First-principles data

[vdW-DF3-opt1] scandium vanadate (space group Cmcm): calculated E_g = 3.0 eV; vs lab value: ScVO4 (I41/amd): optical gap 3.49 eV (77 K, lowest band of the luminescence excitation spectrum)
[HSE03] BeZnGeSiAs4 (space group I-4): min. optical phonon freq. at Γ (imag. as negative) = 98.05 cm-1
[DFT (PBEsol)] Zr2Ti2SiGe (space group Imma): mean density of states in a window of roughly ±0.4 eV centred on E_F = 0.826 states/eV per atom, G_H = 60.66 GPa, Hill Young's modulus E_H = 159.0 GPa, maximum zone-centre phonon frequency ω_max of the modelled cell = 352.3 cm-1, ΔE_mix vs. P4/nmm ZrTiSi and P4/nmm ZrTiGe = 0.540 meV/atom, ν (Hill average) = 0.310
[PET-OMAD-S (machine-learned potential)] silver copper aluminum oxide (AgCuAl2O4) (space group P-6m2): min. optical phonon freq. at Γ (imag. as negative) = 63.73 cm-1, Tr(κ_L)/3 at 300 K = 32.78 W/(m·K), in-plane (⊥ c) lattice thermal conductivity at 300 K = 37.82 W/(m·K), κ_L,c(300 K) = 22.71 W/(m·K), direction-averaged lattice contribution to the thermal conductivity at 300 K with every element isotopically pure = 33.11 W/(m·K)